Calculated properties

With DFT (PBE), we obtain for beryllium silicon nitride (BeSiN2) (space group P-6m2) (remark: doubtful) a lowest optical phonon frequency at Γ (imaginary shown as negative) of -450.1 cm^-1.

Calculations on InGa3Sb4 (space group R3m) (under an applied pressure of 4 GPa) with PET-OMat-S (machine-learned potential) yield a lowest optical phonon frequency at Γ (imaginary shown as negative) of 24.68 cm^-1.

With DFT (PBE), we obtain for TaAl2 (space group Fm-3m) a lowest optical phonon frequency at Γ (imaginary shown as negative) of 228.0 cm^-1.

Calculations on ZrTe2 (space group P-3m1) (at 6 GPa) with PBE+D3(BJ) yield a lowest optical phonon frequency at Γ (imaginary shown as negative) of 110.0 cm^-1.

Calculations on silicon carbide (SiC) (space group P3m1) (biaxial ε∥ = +0.75%, (0001) plane) with DFT (PBE) yield a lowest optical phonon frequency at Γ (imaginary shown as negative) of 164.8 cm^-1 and an ε∞ (isotropic average) of 7.117. Measurements on unstrained SiC (phase not stated) find an electronic permittivity of 6.7 (table mostly at 300 K).

With SevenNet-0 (machine-learned potential), we obtain for Sc2InGaO6 (space group P-3m1) a lowest optical phonon frequency at Γ (imaginary shown as negative) of 56.52 cm^-1.

Calculations on tantalum ditelluride (TaTe2) (space group P63/mmc) with PBE+D3(BJ) yield a lowest optical phonon frequency at Γ (imaginary shown as negative) of 21.22 cm^-1.

Calculations on NaCs3H4 (space group Pmmm) with DFT (PBE) yield a lowest optical phonon frequency at Γ (imaginary shown as negative) of -338.0 cm^-1.

With MACE-MPA-0 (machine-learned potential), we obtain for zinc-blende GaSb (space group F-43m) (+2% uniaxial strain along [110]) a lowest optical phonon frequency at Γ (imaginary shown as negative) of 195.7 cm^-1.

With DFT (PBEsol), we obtain for 2H-copper aluminum oxide (space group P63/mmc) (under an applied pressure of 8 GPa) a lowest optical phonon frequency at Γ (imaginary shown as negative) of 68.12 cm^-1 and an ε∞ (isotropic average) of 5.764. In the lab, CuAlO2 (R-3m) at ambient pressure shows an electronic permittivity of 3.6 (single crystal, along c, refractive index from interference fringes).

With CHGNet 0.3.0 (machine-learned potential), we obtain for a 2D sheet of molybdenum ditelluride (MoTe2) (biaxial in-plane strain ε = +0.5%) a lowest optical phonon frequency at Γ (imaginary shown as negative) of 89.60 cm^-1.

Calculations on InGaPSb (space group Pmm2) (under biaxial strain of +2.4% in the (100) plane, other dimensions fixed) with SevenNet-l3i5+D3(BJ) (machine-learned potential) yield a lowest optical phonon frequency at Γ (imaginary shown as negative) of 71.70 cm^-1.

Calculations on LuGa2AlO6 (space group R3) with DFT (PBE) yield a lowest optical phonon frequency at Γ (imaginary shown as negative) of 134.4 cm^-1, an ε∞ (isotropic average) of 4.127, an orientationally averaged refractive index in the long-wavelength limit of 2.031 and a refractive index difference ne − no of -0.032.

Calculations on rock-salt tantalum carbide (space group Fm-3m) (+3% axial strain in the [001] direction) with r2SCAN meta-GGA yield a lowest optical phonon frequency at Γ (imaginary shown as negative) of 432.1 cm^-1.

With DFT (PBEsol), we obtain for Al2AsSb (space group P3m1) (under biaxial strain of +2% in the (0001) plane, other dimensions fixed) a lowest optical phonon frequency at Γ (imaginary shown as negative) of 53.68 cm^-1.

Calculations on indium monosulfide (InS) (space group R3m) with PBE+D4 yield a lowest optical phonon frequency at Γ (imaginary shown as negative) of 47.05 cm^-1.

Calculations on SiWO5 (space group Pmma) with PET-OMat-S (machine-learned potential) yield a lowest optical phonon frequency at Γ (imaginary shown as negative) of -89.99 cm^-1.

With DFT (PBEsol), we obtain for ZrGeO4 (space group Cmmm) (at 1.5 GPa) a lowest optical phonon frequency at Γ (imaginary shown as negative) of 116.9 cm^-1 and an ε∞ (isotropic average) of 4.917.

Calculations on WC-type NbN (space group P-6m2) with PET-OMAD-S (machine-learned potential) yield a lowest optical phonon frequency at Γ (imaginary shown as negative) of 506.3 cm^-1.

With DFT (PBE), we obtain for Sn2CGe (space group P-4m2) a lowest optical phonon frequency at Γ (imaginary shown as negative) of 70.17 cm^-1.

Calculations on silicon (Si) (space group Ia-3) with EDIP (force field) yield a lowest optical phonon frequency at Γ (imaginary shown as negative) of 97.09 cm^-1.

With PET-OMat-S (machine-learned potential), we obtain for SnIn2Se4 (space group I-4m2) a lowest optical phonon frequency at Γ (imaginary shown as negative) of -72.98 cm^-1.

Calculations on FeSbAs (space group Pmn21) with PET-OMAD-S (machine-learned potential) yield a lowest optical phonon frequency at Γ (imaginary shown as negative) of 93.49 cm^-1.

Calculations on GeSi5C6 (space group P31m) (at the lattice parameters of SnSi5C6) with PET-OMat-S (machine-learned potential) yield a lowest optical phonon frequency at Γ (imaginary shown as negative) of 225.2 cm^-1.